Simulation summary

Compound, Symmetry, Case, Method, Remark, Result, measured
Li2TaAsO6, #83, -, DFT (PBE), -, elastic stiffness constant C44 90.37 GPa; Poisson's ratio (Voigt–Reuss–Hill average) 0.216; polycrystalline P-wave velocity 7.387 km s⁻¹; aggregate shear-wave velocity V_S 4.444 km s⁻¹; Debye temperature from elastic wave velocities 668.0 K, -
Ti2AlN3, #186, -, MACE-MPA-0 (machine-learned potential), -, elastic stiffness constant C44 65.83 GPa, -
Ru, #225, -, PBE+rVV10L, -, elastic stiffness constant C44 259.0 GPa; Poisson's ratio (Voigt–Reuss–Hill average) 0.245; polycrystalline P-wave velocity 6.887 km s⁻¹; aggregate shear-wave velocity V_S 4.001 km s⁻¹; Debye temperature from elastic wave velocities 552.3 K, "Ru (P63/mmc): longitudinal speed of sound = 6.534 km/s (298 K); Ru (hcp, P63/mmc): Poisson's ratio = 0.25, transverse speed of sound = 3740 m/s; Ru (hexagonal, P63/mmc): Debye temperature = 600 K"
HfGeO4, #113, -, MACE-MPA-0 (machine-learned potential), -, elastic stiffness constant C44 103.4 GPa; Poisson's ratio (Voigt–Reuss–Hill average) 0.273; polycrystalline P-wave velocity 6.388 km s⁻¹; aggregate shear-wave velocity V_S 3.567 km s⁻¹; Debye temperature from elastic wave velocities 529.7 K, -
Hg2CdTe3, #156, with the lattice vectors of Hg2ZnTe3, DFT (PBEsol), "doubtful: the k-mesh, or the interpolation on it, may be too coarse", elastic stiffness constant C44 9.32 GPa; Poisson's ratio (Voigt–Reuss–Hill average) 0.415; polycrystalline P-wave velocity 3.038 km s⁻¹; aggregate shear-wave velocity V_S 1.155 km s⁻¹; Debye temperature from elastic wave velocities 122.5 K, -
cubic RbPbI3, -, -, DFT (r2SCAN), -, elastic stiffness constant C44 3.58 GPa; Poisson's ratio (Voigt–Reuss–Hill average) 0.308; polycrystalline P-wave velocity 2.445 km s⁻¹; aggregate shear-wave velocity V_S 1.288 km s⁻¹; Debye temperature from elastic wave velocities 115.7 K, -
Mg2Ag3Zn, #166, -, MACE-MPA-0 (machine-learned potential), -, elastic stiffness constant C44 24.80 GPa, -
ordered In0.2Ga0.8P, #119, -, PET-OMAD-S+D3(BJ) (machine-learned potential), -, elastic stiffness constant C44 53.21 GPa; Poisson's ratio (Voigt–Reuss–Hill average) 0.285; estimated Vickers hardness (empirical correlation) 6.161 GPa; polycrystalline P-wave velocity 5.527 km s⁻¹; aggregate shear-wave velocity V_S 3.032 km s⁻¹; Debye temperature from elastic wave velocities 367.6 K, -
B2CS, #160, -, PET-MAD-S 1.6 (machine-learned potential), -, elastic stiffness constant C44 145.1 GPa, -
Pb4SSe2Te, #160, -, PET-OMat-S (machine-learned potential), -, elastic stiffness constant C44 35.04 GPa, -
TaCrN2, #187, -, MACE-MPA-0 (machine-learned potential), -, elastic stiffness constant C44 54.51 GPa; Poisson's ratio (Voigt–Reuss–Hill average) 0.273; polycrystalline P-wave velocity 5.645 km s⁻¹; aggregate shear-wave velocity V_S 3.154 km s⁻¹; Debye temperature from elastic wave velocities 484.5 K, -
rock-salt VN, -, -, DFT (PBEsol), -, elastic stiffness constant C44 130.2 GPa; Poisson's ratio (Voigt–Reuss–Hill average) 0.285; polycrystalline P-wave velocity 9.502 km s⁻¹; aggregate shear-wave velocity V_S 5.208 km s⁻¹; Debye temperature from elastic wave velocities 848.2 K, "Debye temperature = 420 K (calorimetric); VN (Fm-3m): C44 = 133 GPa (film, line-focus acoustic microscopy), Poisson's ratio = 0.256 (film, VRH average of measured elastic constants)"
wurtzite InP, -, -, BLYP, -, elastic stiffness constant C44 24.39 GPa; Poisson's ratio (Voigt–Reuss–Hill average) 0.246; estimated Vickers hardness (empirical correlation) 4.443 GPa; polycrystalline P-wave velocity 4.498 km s⁻¹; aggregate shear-wave velocity V_S 2.610 km s⁻¹; Debye temperature from elastic wave velocities 283.9 K, "InP (F-43m): Poisson's ratio = 0.36, longitudinal speed of sound = 5.13 km/s; InP (sphalerite, F-43m): Debye temperature = 424 K (200 K, calorimetric, from heat capacity at the stated temperature); InP (zincblende, F-43m): Knoop hardness = 535 kgf/mm² (300 K), transverse speed of sound = 3.1 km/s (300 K)"
Co3TeO6, #146, -, PET-OMat-S (machine-learned potential), not the ground state, elastic stiffness constant C44 47.25 GPa, -
δ-TiN, -, -, DFT (PBE), -, elastic stiffness constant C44 165.9 GPa; Poisson's ratio (Voigt–Reuss–Hill average) 0.222; polycrystalline P-wave velocity 9.944 km s⁻¹; aggregate shear-wave velocity V_S 5.943 km s⁻¹; Debye temperature from elastic wave velocities 921.6 K, "C44 = 163 GPa (cubic), Poisson's ratio = 0.222 (ceramic, hot isostatically pressed at 180 MPa, about 99.3% dense, vibrating discs), longitudinal speed of sound = 9.4 km/s (Brillouin scattering), transverse speed of sound = 5.72 km/s (Brillouin scattering), Debye temperature = 636 K (rock-salt (B1))"
cinnabar HgTe, -, -, DFT (PBE), -, elastic stiffness constant C44 11.54 GPa; polycrystalline P-wave velocity 1.601 km s⁻¹; aggregate shear-wave velocity V_S 0.970 km s⁻¹; Debye temperature from elastic wave velocities 98.72 K, "HgTe (F-43m): longitudinal speed of sound = 2.76 km/s (298 K); HgTe (cubic, F-43m): Debye temperature = 143 K"
rock-salt CdTe, -, -, DFT (PBEsol), -, elastic stiffness constant C44 16.14 GPa; Poisson's ratio (Voigt–Reuss–Hill average) 0.327; polycrystalline P-wave velocity 3.409 km s⁻¹; aggregate shear-wave velocity V_S 1.728 km s⁻¹; Debye temperature from elastic wave velocities 191.9 K, "CdTe (F-43m): longitudinal speed of sound = 3.08 km/s; CdTe (phase not stated): Debye temperature = 158 K (low-temperature limit); CdTe (zincblende, F-43m): Poisson's ratio = 0.41, transverse speed of sound = 1.7 km/s (300 K)"
LaAuSb2, P4/nmm, -, PET-OMat-S (machine-learned potential), -, elastic stiffness constant C44 33.75 GPa; Poisson's ratio (Voigt–Reuss–Hill average) 0.297; polycrystalline P-wave velocity 3.304 km s⁻¹; aggregate shear-wave velocity V_S 1.776 km s⁻¹; Debye temperature from elastic wave velocities 198.1 K, -
ordered W0.5Mo0.5S3, #123, -, PET-OMAD-S (machine-learned potential), -, elastic stiffness constant C44 15.60 GPa, -
wurtzite InAs, -, -, PBE+D3, doubtful, elastic stiffness constant C44 19.87 GPa; Poisson's ratio (Voigt–Reuss–Hill average) 0.308; estimated Vickers hardness (empirical correlation) 3.535 GPa; polycrystalline P-wave velocity 3.918 km s⁻¹; aggregate shear-wave velocity V_S 2.065 km s⁻¹; Debye temperature from elastic wave velocities 224.5 K, "InAs (F-43m): Poisson's ratio = 0.282 (isotropic average of measured elastic constants), Knoop hardness = 380 kgf/mm² (25 g load, orientation-dependent), longitudinal speed of sound = 4.2 km/s, transverse speed of sound = 2.35 km/s, Debye temperature = 249 K (bulk value)"
CrNbCN, R3m, -, PET-OMat-S (machine-learned potential), -, elastic stiffness constant C44 28.95 GPa; Poisson's ratio (Voigt–Reuss–Hill average) 0.374; polycrystalline P-wave velocity 7.071 km s⁻¹; aggregate shear-wave velocity V_S 3.175 km s⁻¹; Debye temperature from elastic wave velocities 492.7 K, -
Ga4InP4As, #160, -, GFN1-xTB (tight binding), -, elastic stiffness constant C44 31.64 GPa; Poisson's ratio (Voigt–Reuss–Hill average) 0.280; estimated Vickers hardness (empirical correlation) 5.377 GPa; polycrystalline P-wave velocity 5.236 km s⁻¹; aggregate shear-wave velocity V_S 2.896 km s⁻¹; Debye temperature from elastic wave velocities 336.9 K, -
MgHg2S2Se, #156, -, DFT (PBEsol), doubtful, elastic stiffness constant C44 13.01 GPa; Poisson's ratio (Voigt–Reuss–Hill average) 0.383; polycrystalline P-wave velocity 3.462 km s⁻¹; aggregate shear-wave velocity V_S 1.505 km s⁻¹; Debye temperature from elastic wave velocities 171.6 K, -
TaSi7C8, #160, -, SevenNet-0 (machine-learned potential), -, elastic stiffness constant C44 86.94 GPa; Poisson's ratio (Voigt–Reuss–Hill average) 0.281; polycrystalline P-wave velocity 8.739 km s⁻¹; aggregate shear-wave velocity V_S 4.821 km s⁻¹; Debye temperature from elastic wave velocities 721.4 K, -
Pt, Fm-3m, -, DFT (PBE), -, elastic stiffness constant C44 71.19 GPa; Poisson's ratio (Voigt–Reuss–Hill average) 0.389; polycrystalline P-wave velocity 3.987 km s⁻¹; aggregate shear-wave velocity V_S 1.701 km s⁻¹; Debye temperature from elastic wave velocities 229.0 K, "C44 = 76.5 GPa (single crystal, 300 K), Poisson's ratio = 0.39 (fcc, 293 K), longitudinal speed of sound = 4080 m/s, or 4.08 km/s (fcc, 293 K), transverse speed of sound = 1.747 km/s (cubic, 0 K), Debye temperature = 230 K (fcc)"
BaCaSn2O6, P4/mmm, -, DFT (PBEsol), -, elastic stiffness constant C44 72.74 GPa; Poisson's ratio (Voigt–Reuss–Hill average) 0.264; polycrystalline P-wave velocity 6.590 km s⁻¹; aggregate shear-wave velocity V_S 3.731 km s⁻¹; Debye temperature from elastic wave velocities 519.1 K, -
VTiCN, #123, -, GFN1-xTB (tight binding), -, elastic stiffness constant C44 119.0 GPa; Poisson's ratio (Voigt–Reuss–Hill average) 0.297; polycrystalline P-wave velocity 8.088 km s⁻¹; aggregate shear-wave velocity V_S 4.347 km s⁻¹; Debye temperature from elastic wave velocities 700.2 K, -
NbZrSi2O8, #119, -, SevenNet-0 (machine-learned potential), -, elastic stiffness constant C44 76.02 GPa, -
In2Te5, I4/m, -, PET-MAD-S 1.6 (machine-learned potential), -, elastic stiffness constant C44 9.73 GPa; Poisson's ratio (Voigt–Reuss–Hill average) 0.198; polycrystalline P-wave velocity 2.399 km s⁻¹; aggregate shear-wave velocity V_S 1.472 km s⁻¹; Debye temperature from elastic wave velocities 146.3 K, -
CuSnP2, #122, -, MACE-MPA-0 (machine-learned potential), -, elastic stiffness constant C44 29.52 GPa; Poisson's ratio (Voigt–Reuss–Hill average) 0.335; polycrystalline P-wave velocity 4.475 km s⁻¹; aggregate shear-wave velocity V_S 2.228 km s⁻¹; Debye temperature from elastic wave velocities 266.2 K, -
RhCuAl4, #123, -, MACE-MPA-0 (machine-learned potential), -, elastic stiffness constant C44 48.81 GPa; Poisson's ratio (Voigt–Reuss–Hill average) 0.292; polycrystalline P-wave velocity 6.306 km s⁻¹; aggregate shear-wave velocity V_S 3.416 km s⁻¹; Debye temperature from elastic wave velocities 444.7 K, -
Ca3AsI3 perovskite, -, -, DFT (LDA), -, elastic stiffness constant C44 16.26 GPa; Poisson's ratio (Voigt–Reuss–Hill average) 0.241; polycrystalline P-wave velocity 4.002 km s⁻¹; aggregate shear-wave velocity V_S 2.338 km s⁻¹; Debye temperature from elastic wave velocities 243.0 K, -